DFT results

GLLB-SC gives hexagonal MoSSe [P$\bar{6}$m2, #187] (ε$_{biax}$ = +2% in the (0001) plane) a theoretical minimum direct band gap of 0.745 eV.

PBE0 predicts that a sheet of MgCdI4 has a theoretical minimum direct band gap of 4.303 eV.

LDA (VWN) predicts that aluminium arsenide (AlAs) (strained +4.5% in shear between [110] and [001]) has a theoretical minimum direct band gap of 1.518 eV. When unstrained AlAs (cubic, F-43m) is measured, the smallest direct gap is 2.95 eV.

GFN1-xTB (tight binding) gives trigonal titanium(IV) oxide (TiO$_2$) [P3$_1$21, #152] (under uniaxial strain of -0.5% in the [0001] direction) a theoretical minimum direct band gap of 3.205 eV. As measured, unstrained TiO2 (anatase, I41/amd) has a smallest direct gap of 3.5 eV.

GW (G0W0@PBE) predicts that tetragonal BeTeO$_4$ [I$\bar{4}$, #82] has a theoretical minimum direct band gap of 5.880 eV.

DFT-r2SCAN predicts that smithsonite (zinc(II) carbonate) has a theoretical minimum direct band gap of 5.259 eV.

HSE06@PBE gives monoclinic silicon(IV) oxide (SiO$_2$) [C2/m, #12] a theoretical minimum direct band gap of 7.863 eV. In experiments on SiO2 (P42/mnm), the optical gap is 8.75 eV (single crystal, 290 K, optical absorption threshold).

PBE0@PBE predicts that CdGeSb2Te5 [P3m1] (remark: doubtful: the step to a band edge, which was taken from another method's bands, may not hold here) has a theoretical minimum direct band gap of 1.029 eV.

revPBE predicts that GaAlAsSb [Pmm2] has a theoretical minimum direct band gap of 0.284 eV.

PBE0 predicts that trigonal Ga$_6$P$_3$As$_2$Sb [P3m1, #156] (remark: doubtful: the step to a band edge, which was taken from another method's bands, may not hold here) has a theoretical minimum direct band gap of 0.588 eV.

optB88-vdW predicts that a 2D sheet of WMoTe$_4$ has a theoretical minimum direct band gap of 1.168 eV.

PBE0@PBE predicts that beta-trisilicon tetranitride [P6$_3$/m, #176] (ε$_{biax}$ = +1.5% in the (11$\bar{2}$0) plane) has a theoretical minimum direct band gap of 6.532 eV. In experiments on unstrained Si3N4 (γ, spinel, Fd-3m), the band gap is 5.05 eV.

DFT-HSE06 predicts that monoclinic Cs$_4$P$_2$S$_5$ [Cm, #8] (constrained to the Cs$_4$V$_2$S$_5$ lattice) has a theoretical minimum direct band gap of 2.892 eV.

DFT (LDA) gives BaTiO3 [Amm2] (+1.2% biaxial strain in the (001) plane) a theoretical minimum direct band gap of 2.537 eV. Measurements on unstrained BaTiO3 (tetragonal, P4mm) find a smallest direct gap of 3.05 eV (single crystal, 298 K, from k^2 extrapolation, optical absorption edge).

HSEsol predicts that cuprite (red copper oxide) has a theoretical minimum direct band gap of 2.051 eV. In the lab, Cu2O (Pn-3m) shows a band gap of 2.06 eV (cuprite).

DFT-PBEsol gives cubic strontium hafnium oxide a theoretical minimum direct band gap of 3.970 eV. In the lab, SrHfO3 (Pnma) shows a band gap of 6.1 eV (film, spectroscopic ellipsometry).

GLLB-SC predicts that cubic thallium monochloride (TlCl) [Fm$\bar{3}$m, #225] (+2.25% axial strain along [001] at fixed cross-section) has a theoretical minimum direct band gap of 4.764 eV. Experimentally, unstrained TlCl (Pm-3m) has a smallest direct gap of 3.42 eV.

GW (G0W0@PBEsol) gives trigonal InGa$_3$Se$_3$S [P3m1, #156] (under an applied pressure of 3 GPa) a theoretical minimum direct band gap of 1.463 eV.

DFT-PBE predicts that tetragonal Al$_2$PAs [P$\bar{4}$m2, #115] (ε$_{biax}$ = +2.4% in the (001) plane) has a theoretical minimum direct band gap of 1.291 eV.

DFT-r2SCAN predicts that HfTi3O8 [Cm] (at 20 GPa) has a theoretical minimum direct band gap of 3.483 eV.

HSE06@PBE gives trigonal Mg$_2$ZnO$_3$ [P$\bar{3}$m1, #164] (ε$_{biax}$ = -1.2% in the (0001) plane) a theoretical minimum direct band gap of 5.488 eV.

B3PW91 predicts that AlN [F-43m] has a theoretical minimum direct band gap of 5.931 eV. In experiments on AlN (F-43m), the smallest direct gap is 5.93 eV (film, spectroscopic ellipsometry).

DFT-PBEsol predicts that monoclinic HfTiGe$_2$O$_8$ [Pm, #6] (under uniaxial strain of +2.4% in the [010] direction) has a theoretical minimum direct band gap of 3.426 eV.

DFT-PBE predicts that tetragonal CaPbHfTiO$_6$ [I$\bar{4}$, #82] (ε$_{biax}$ = -2% in the (110) plane) has a theoretical minimum direct band gap of 2.539 eV.